Calculated properties

The Ge_Se defect in cinnabar-type HgSe (space group P3_221) (1/12 substitution) was studied in r2SCAN+D3(BJ), where its substitution energy E_sub equals 1.96 eV.
Within PBEsol, the Bi_Zn defect in orthorhombic ZnSiN2 (1/8 substitution) is found to have a computed max. energy gap near EF of 1.589 eV and a computed energy gap between occupied and unoccupied states of 0.243 eV.
Sc5MoN6 (space group C2/m) was studied in vdW-DF3-opt1, where its density of states N(E) averaged over approximately EF ± 0.4 eV equals 0.376 states/eV per atom.
Within PBEsol, HfZr5In6 (space group Immm) is found to have a mean atomic volume of 21.2 Å³ per atom.
ScHfIrRh (space group F-43m) was studied in r2SCAN+SOC, where its density of states N(E) averaged over approximately EF ± 0.4 eV equals 0.600 states/eV per atom.
The In_Bi defect in Ba3BiO (space group Pm-3m) (1/8 substitution) was studied in LDA (remark: doubtful: it includes the strain energy of another functional's geometry), where its substitution energy E_sub equals 0.82 eV.
The Pb_Ga defect (site 2 of 2) in Ga4Al3P7 (space group Imm2) (1/8 substitution) was studied in TASK, where its computed max. energy gap near EF equals 1.090 eV and its computed energy gap between occupied and unoccupied states equals 0.000 eV.
The Hf_Ti defect (site 1 of 3) in TaTi5C4Si2 (space group P-3m1) (1/20 substitution) was studied in PBEsol, where its density of states N(E) averaged over approximately EF ± 0.4 eV equals 0.313 states/eV per atom.
Within HSE06+D3(BJ), Br substituting for S (site 4 of 5) in Ga8Te3S5 (space group P1) (1 in 10) is found to have a computed max. energy gap near EF of 0.605 eV and a computed energy gap between occupied and unoccupied states of 0.000 eV.
Ge7SbSi16 (space group Pm) (mid pair) was studied in r2SCAN+SOC (remark: doubtful: it includes the strain energy of another functional's geometry), where its energy change ΔE on forming the pair from isolated defects equals 0.150 eV.
Within HSE06, Ca2CuGe2 (space group C2/m) (remark: doubtful: it includes the strain energy of another functional's geometry) is found to have an enthalpy of formation of -0.54 eV per atom.
A neutral Sc vacancy (site 1 of 4) in Sc5Al3N8 (space group P4mm) (32-atom cell, from the pure elements) was studied in rSCAN (remark: doubtful: it includes the strain energy of another functional's geometry), where its defect formation enthalpy ΔHf equals 9.75 eV.
A neutral Se vacancy in Pd3Pb2Se2 (space group R-3m) (28-atom cell) was studied in r2SCAN, where its mean outward relaxation of the nearest neighbours around the defect equals -0.051 Å and its maximum displacement of a host atom from its unrelaxed position equals 0.211 Å.
Within PBEsol, SrIr4Ga2Ge4 (space group I-42m) is found to have a mean atomic volume of 18.0 Å³ per atom.
Within r2SCAN, the Al_Mn (q = 0) defect (site 2 of 2) in Mn4CuAl5 (space group P4/mmm) (supercell size: 40 atoms) is found to have a density of states N(E) averaged over approximately EF ± 0.4 eV of 0.442 states/eV per atom, a spin polarization near the Fermi level of -23.94 %, a M_tot per cell of 40.55 μ_B and a highest spin magnetic moment among all atomic sites of 3.061 μ_B.
SrGaAlS4 (space group P4/nbm) was studied in PBEsol, where its electron band mass equals 0.37 m₀.
ThTi2O6 (space group C2/m) was studied in PBEsol, where its computed bandgap equals 2.99 eV.
Within r2SCAN, NiPt3Ag5 (space group Imm2) is found to have an enthalpy of formation of 0.05 eV per atom.
The Mn_Pd (q = 0) defect (next to 2 Mn and 10 Pd) in MnPd8 (space group I4/mmm) (supercell size: 27 atoms) was studied in r2SCAN, where its density of states N(E) averaged over approximately EF ± 0.4 eV equals 0.874 states/eV per atom, its spin polarization near the Fermi level equals -2.18 %, its M_tot per cell equals 22.39 μ_B and its highest spin magnetic moment among all atomic sites equals 4.100 μ_B.
Within GAM, BaZnO2(100) surface (space group Pna2_1) (6.3 Å thick film) is found to have an IP of 3.23 eV.
Within HSE06, Ba2CuZn(10-10) surface (space group P6_3/mmc) (11.5 Å thick film) is found to have a computed bandgap of 0.00 eV.
The Co_Hf (q = 0) defect (next to 12 Co, 3 Cu and 1 Hf) in Hf3Co8Cu (space group R3m) (supercell size: 36 atoms) was studied in PBEsol, where its density of states N(E) averaged over approximately EF ± 0.4 eV equals 1.293 states/eV per atom, its spin polarization near the Fermi level equals -38.84 %, its M_tot per cell equals 22.13 μ_B and its highest spin magnetic moment among all atomic sites equals 1.811 μ_B.
Nb substituting for Ti in L12 TiIr3 (space group Pm-3m) (1 in 8) was studied in HSE06, where its density of states N(E) averaged over approximately EF ± 0.4 eV equals 0.486 states/eV per atom.
Experimentally, TeO2 (P41212) has an optical gap of 3.69 eV (from a Tauc plot for an indirect gap, at room temperature, by diffuse reflectance, on a powder). The Ni_Te defect in TeO2 (space group P2_12_12_1) (25% Ni substitution) was studied in MS1, where its computed max. energy gap near EF equals 0.701 eV and its computed energy gap between occupied and unoccupied states equals 0.701 eV.